CaAgP3O9 (space group P-1) | hybrid DFT (HSE06) | calculated least direct gap: 5.21 eV | calculated band gap with spin-orbit coupling: 5.00 eV
K2Cr3O10 (space group P2_1/c) | hybrid DFT (HSE06) | calculated least direct gap: 3.45 eV | calculated band gap with spin-orbit coupling: 3.45 eV
RbMnThS4 (space group P-1) | hybrid DFT (HSE06) | calculated least direct gap: 1.20 eV | calculated band gap with spin-orbit coupling: 1.17 eV
LaAl3H12 (space group R-3m) | hybrid DFT (HSE06) | calculated least direct gap: 5.06 eV | calculated band gap with spin-orbit coupling: 4.79 eV
Li6HfTi2N6 (space group P-3) | hybrid DFT (HSE06) | calculated least direct gap: 3.35 eV | calculated band gap with spin-orbit coupling: 2.59 eV | calculated least direct gap with spin-orbit coupling: 3.34 eV
SbF3 (space group R-3) | hybrid DFT (HSE06) | calculated least direct gap: 6.29 eV | calculated band gap with spin-orbit coupling: 5.86 eV | calculated least direct gap with spin-orbit coupling: 6.24 eV; vs experimental value: SbF3 (Ama2): optical gap 4.3 eV (UV-vis-NIR absorption edge)
NbSBr3 (space group C2/c) | hybrid DFT (HSE06) | calculated least direct gap: 1.84 eV | calculated band gap with spin-orbit coupling: 1.82 eV
Rb2NbI4Cl2 (space group C2/m) | hybrid DFT (HSE06) | calculated least direct gap: 1.72 eV